optB88-vdW predicts that a 2D sheet of 2H-S₂Ta (space group P6₃/mmc, No. 194) (5-layer slab) has a calculated band gap Eg of 0.00 eV.
MACE-MPA-0 (machine-learned potential) predicts that FeNiSi₂ (space group Pmn2₁, No. 31) has a B0 of 172 GPa.
Measurements on GaS (P63/mmc) find an ionisation energy of 6.5 eV (ultraviolet photoemission in ultrahigh vacuum). DFT (LDA) predicts that a sheet of GaS (space group P-6m2) (1 layer) has an IP of 6.31 eV.
SevenNet-l3i5 (machine-learned potential) predicts that a neutral Ge-on-Si antisite in zinc-blende SiGe (space group F-43m) (32-atom cell, Si-rich) has a formation energy of -0.15 eV.
MACE-MPA-0 (machine-learned potential) predicts that ClTe₈Zn₉ (space group Cm, No. 8) (near pair) has a pair binding energy (negative = bound) of 0.960 eV.
DFT-PBE predicts that a (0001) film of Li (about 10 Å thick, with Ag for the outermost Li) has a WF of 4.00 eV.
revPBE+D3(BJ) predicts that the (110) face of fluorite-type H₂Lu (space group Fm-3m, No. 225) (thickness t = 14.2 Å) has a WF of 1.79 eV.
rVV10 gives the (100) face of Co₂Si₂Th (space group I4/mmm, No. 139) (thickness t = 8.0 Å) a WF of 4.22 eV.